In the lab, Cs2NaBiCl6 (Fm-3m) shows an optical gap of 3.1 eV (powder, diffuse reflectance). With HSE06, we obtain for Cs2NaBiCl6 (P-3m1) a computed electronic band gap of 4.6 eV.
Calculations on LiTi6Nb3O20 (Cmm2) with HSE06 yield a computed electronic band gap of 3.4 eV.
Calculations on Co2AlSi2 (P-3m1) with r2SCAN+rVV10 yield a computed electronic band gap of 0.0 eV.
Calculations on K2In2Al3F13 (P-1) with HSE06 yield a computed electronic band gap of 3.1 eV.
As measured, GeS (orthorhombic, Pnma) has a band gap of 1.65 eV (direct). With PBEsol, we obtain for GeS (R3m) a computed electronic band gap of 0.3 eV.
With r2SCAN, we obtain for ScZnSn (P63/mmc) a computed electronic band gap of 0.0 eV.
With r2SCAN, we obtain for Hf2Pd (I4/mmm) a computed electronic band gap of 0.0 eV.
With HSE06, we obtain for LiCu2Br3 (Imm2) a computed electronic band gap of 2.9 eV.
With r2SCAN+rVV10, we obtain for Rb4BeP2 (R-3m) a computed electronic band gap of 1.3 eV.
Calculations on CuInSi2SbAs3 (P1) with HSE06 yield a computed electronic band gap of 0.9 eV.
With HSE06, we obtain for H3BO3 (R-3) a computed electronic band gap of 7.9 eV.
Calculations on K2PdH3 (Immm) with r2SCAN+rVV10 yield a computed electronic band gap of 0.0 eV.
With HSE06, we obtain for GaSCl (Pnnm) a computed electronic band gap of 4.3 eV.
Calculations on YSCl (Pmmn) with HSE06 yield a computed electronic band gap of 3.9 eV.
Calculations on K3AuSn4 (Pmmn) with r2SCAN+rVV10 yield a computed electronic band gap of 0.5 eV.
Calculations on K3Cu3Bi2 (R-3m) with HSE06 yield a computed electronic band gap of 1.7 eV.
Calculations on KAuS2 (P4/mbm) with HSE06 yield a computed electronic band gap of 2.0 eV.
Calculations on K2TeS2 (Imm2) with GW (G0W0 from r2SCAN) yield a computed electronic band gap of 2.5 eV.
Calculations on La2NBr2Cl (Ibam) with HSE06 yield a computed electronic band gap of 4.2 eV.
Calculations on Ba5Re3O15Br (P63cm) with HSE06 yield a computed electronic band gap of 4.1 eV.
Calculations on Mg2ZnTeO6 (P-1) with DD-r2SCANH with spin-orbit coupling yield a computed electronic band gap of 5.9 eV.
Calculations on GeNF (Pca21) with DD-RSH-CAM with spin-orbit coupling yield a computed electronic band gap of 6.4 eV.
With r2SCAN, we obtain for Li5S2Cl (P3m1) a computed electronic band gap of 3.9 eV.
With PBE, we obtain for CrRh2Zn (Fm-3m) a computed electronic band gap of 0.0 eV.
Calculations on CsKO (F-43m) with r2SCAN+rVV10 yield a computed electronic band gap of 2.0 eV.
Calculations on BaPO3 (P321) with HSE06 yield a computed electronic band gap of 6.5 eV.
With PBE, we obtain for ThOs3Al2 (P6/mmm) a computed electronic band gap of 0.0 eV.
With HSE06, we obtain for Na2TiSe2S (Pmmn) a computed electronic band gap of 2.2 eV.
Calculations on BiBr (C2/m) with rev-vdW-DF2 yield a computed electronic band gap of 0.5 eV.
Calculations on Hf4CN2S2 (R-3m) with r2SCAN yield a computed electronic band gap of 0.0 eV.
When KLuS2 (R-3m) is measured, the optical gap is 4.03 eV (at room temperature, by photoluminescence excitation, on Eu-doped single-crystalline platelets). Calculations on KLuS2 (R-3m) with HSE06+D3 yield a computed electronic band gap of 3.2 eV.
Calculations on BaAl2F8 (C2/m) with HSE06 yield a computed electronic band gap of 9.6 eV.